DFT results

HSE06 predicts that Cu2Ga2TeS3 (space group C2) has a calculated smallest direct gap of 1.81 eV.
HSE06 predicts that ordered Bi2Te2.5Se0.5 (space group Cm) has a calculated smallest direct gap of 0.83 eV.
r2SCAN gives P3Sr (space group C2/m) a calculated smallest direct gap of 0.58 eV.
Experiment gives Al2O4Sr (P21) a band gap of 6.5 eV. HSE06 predicts that Al2O4Sr (space group P2_1) has a calculated smallest direct gap of 6.09 eV.
PBE0 gives La2Si3O9 (space group P63/m) a calculated smallest direct gap of 7.21 eV, a calculated Eg (with SOC) of 7.01 eV, a theoretical density of 4.07 g/cm3 and an energy relative to the most stable decomposition products of 35 meV/atom.
Experimentally, CaTe (Fm-3m) has an optical gap of 4.1 eV. HSE06 gives B1 CaTe a calculated smallest direct gap of 3.54 eV and a calculated Eg (with SOC) of 2.03 eV.
r2SCAN predicts that Ba2CuO4Sc (space group P4/mmm) has a calculated smallest direct gap of 2.44 eV.
HSE06 gives MgHg3S4 (space group P-43m) a calculated smallest direct gap of 1.34 eV and a calculated Eg (with SOC) of 1.33 eV.
HSE06 predicts that AgInSSe (space group I2_12_12_1) has a calculated smallest direct gap of 1.22 eV.
Experiment gives Li2O6TeZr (R3) a band gap of 4.06 eV. HSE06 predicts that Li2O6TeZr (space group R3) has a calculated smallest direct gap of 5.34 eV, a calculated Eg (with SOC) of 4.99 eV, a theoretical density of 5.12 g/cm3 and an energy relative to the most stable decomposition products of 1 meV/atom.
HSE06+D3 gives As2BaF12 (space group P-4m2) a calculated smallest direct gap of 8.30 eV, a calculated Eg (with SOC) of 8.29 eV, a theoretical density of 3.46 g/cm3 and an energy relative to the most stable decomposition products of 13 meV/atom.
HSE06 gives monoclinic HO2Y a calculated smallest direct gap of 5.84 eV and a calculated Eg (with SOC) of 5.78 eV.